formula & symmetry & case & functional & remark & calculated smallest direct gap [eV] & expt. \\
\hline
ordered Ge₀.₂₅Si₀.₇₅ & R3, no. 146 & - & r2SCAN+rVV10 & - & 0.946 & - \\
As₂BaGa₂ & P2₁/c, no. 14 & at 4.5 gigapascals & HSE03 & - & 1.687 & - \\
Al₄As₅Ga₄P₃ & Pm, no. 6 & under uniaxial strain of -1.6% in the [010] direction & RPBE & - & 1.299 & - \\
ordered Ba₀.₅Sr₀.₅O & R3̄m, no. 166 & - & AM05 & - & 2.585 & - \\
MgO₃Zn₂ & Cmc2₁, no. 36 & Cmc21 chemical order, 44% hetero-pairs & PBE0@PBE & - & 3.906 & MgO3Zn2 (alloy, P63mc): band gap = 3.99 eV (film, optical transmission) \\
BiNbO₆Sr₂ & Pmm2, no. 25 & - & HSE06@PBE & - & 3.185 & - \\
O₁₀SbTa₃ & Pm, no. 6 & - & PBE0@PBE & - & 3.902 & - \\
KMoS₂ & P1̄, no. 2 & under uniaxial strain of +1% in the [100] direction & GGA-PBE & - & 0.823 & - \\
In2GaP3 & P3m1 & +1.5% biaxial strain in the (0001) plane, other dimensions held & HSE06@PBE & - & 1.158 & - \\
ordered In₀.₅Ga₀.₅Se & I4/mcm, no. 140 & under uniaxial strain of +0.8% in the [100] direction & GGA-PBE & - & 0.468 & - \\
CO₂ & Fd3̄m, no. 227 & - & GW (G₀W₀@PBE) & - & 6.467 & - \\
HfSnTe₄ & I4̄, no. 82 & -2.4% (001) biaxial strain & PBE0@PBE & - & 1.793 & - \\
SSn & Pnma, no. 62 & -0.8% (010) biaxial strain & GGA-PBE & doubtful: the k-points may have missed a band edge, or a crossing of bands & 0.854 & unstrained SSn (orthorhombic, Pnma): smallest direct gap = 1.3 eV (bulk) \\
argutite (GeO₂) & - & under uniaxial strain of +0.75% in the [110] direction & TASK & - & 2.519 & unstrained GeO2 (rutile, P42/mnm): band gap = 4.68 eV (10 K, optical absorption) \\
wurtzite BN & - & under uniaxial strain of +1% in the [0001] direction & GW (G₀W₀@PBE) & - & 10.25 & BN (hexagonal layered, P63/mmc): smallest direct gap = 6.36 eV (film, 300 K, photocurrent excitation spectroscopy) \\
wurtzite BeS & - & - & HSE06@PBE & - & 6.217 & - \\
GeMoS₈Y₂ & I4̄m2, no. 119 & -3% (001) biaxial strain & B3LYP & - & 2.005 & - \\
AlGa₂InP₄ & Cm, no. 8 & - & GGA-PBEsol & - & 1.311 & - \\
ordered HfS₀.₅Se₁.₅ & P3m1, no. 156 & under uniaxial strain of -1.2% in the [112̄0] direction & HSE & - & 1.844 & unstrained HfS0.5Se1.5 (alloy, P-3m1): band gap = 1.35 eV (300 K, optical absorption edge) \\
Ag₂Al₂S₃Se & C2, no. 5 & +3% (001) biaxial strain & GLLB-SC & - & 3.200 & - \\
Ba₂InNbO₆ & P4/mmm, no. 123 & +1% (001) biaxial strain & revPBE & - & 1.390 & - \\
AlAs₃Ga₂ & Imm2, no. 44 & +0.75% (001) biaxial strain & HSE06@PBE & - & 1.573 & - \\
ordered Hf₀.₅Zr₀.₅O₂ & Pc, no. 7 & -0.5% (010) biaxial strain & HSE06@PBE & - & 5.767 & - \\
S₃Se₅Sn₃Zr & P3m1, no. 156 & - & rev-vdW-DF2 & - & 0.832 & - \\
2H β-GaSe & - & - & r²SCAN & - & 1.362 & smallest direct gap = 1.97 eV (powder, diffuse reflectance) \\
LuYSc2O6 & Imm2 & - & B3LYP+D3(BJ)-ATM & - & 5.390 & - \\
HfO2 & Pca21 & - & HSE06@PBE & - & 6.585 & HfO2 (monoclinic, P21/c): smallest direct gap = 5.61 eV (powder, 300 K, diffuse reflectance) \\
Cu₃NaO₂ & R3̄m, no. 166 & - & WC & - & 1.309 & - \\
Mg2SSe & Cm & - & SCAN & - & 3.566 & - \\
ordered Ga₀.₅Al₀.₅N & P4/mmm, no. 123 & - & LDA & - & 2.121 & - \\
ordered Hg₀.₂₅Zn₀.₇₅Te & Amm2, no. 38 & under uniaxial strain of -3% in the [010] direction & HSE06@PBE & - & 1.429 & - \\
AlNbO4 & P-4m2 & at 5 GPa & GW (G₀W₀@PBEsol) & - & 3.651 & - \\